DFT results

- CuCoP2O7 [C2], at 16 GPa: GGA-PBEsol (remark: doubtful: the run may have ended in a false, metastable or unconverged electronic or spin state) largest spin moment on one atom 2.684 μB
- Ba4TiRuO8 [Cmmm]: v2-sregTM largest spin moment on one atom 1.342 μB
- Ce₂S₂Te [No. 164], on the lattice of Lu2S2Te: WC largest spin moment on one atom 0.854 μB
- nickel orthosilicate spinel: mBJ largest spin moment on one atom 1.781 μB; vs measured: Ni2SiO4 (Pnma): ordered moment 2.03 μB (for Ni, 2 K, neutron powder diffraction)
- FeNa₂O₄Tl [No. 10]: HSE largest spin moment on one atom 4.215 μB
- AlAsNiSe [No. 160], on the lattice of ZnAlAsSe: HSE largest spin moment on one atom 1.250 μB
- Br₆HfV [No. 162], spins 120° spiral: HSE06+D3(BJ) largest spin moment on one atom 2.572 μB, energy relative to the parallel start -18.65 meV per V atom
- MoO₈Ti₂Zr [No. 89]: SCAN largest spin moment on one atom 1.675 μB
- I₃InMn [No. 12]: optB88-vdW largest spin moment on one atom 4.560 μB
- MnNd₂O₄ [No. 139]: HSE largest spin moment on one atom 2.880 μB
- Br₆Ni₂Zn [No. 162]: SCAN largest spin moment on one atom 1.546 μB
- AlCr₂O₆Sc [No. 146]: PBEsol+SOC largest spin moment on one atom 2.799 μB, largest orbital moment on one atom, in size 0.029 μB
- HoNaO₂ [No. 166]: HSEsol largest spin moment on one atom 3.954 μB
- BaCrLi₂O₄ [No. 121], spins parallel: HSE largest spin moment on one atom 1.866 μB
- GdInSe₂ [No. 166]: PBEsol+SOC largest spin moment on one atom 6.724 μB, largest orbital moment on one atom, in size 0.067 μB
- Ag₂CrO₃ [No. 52]: PBE+U largest spin moment on one atom 2.910 μB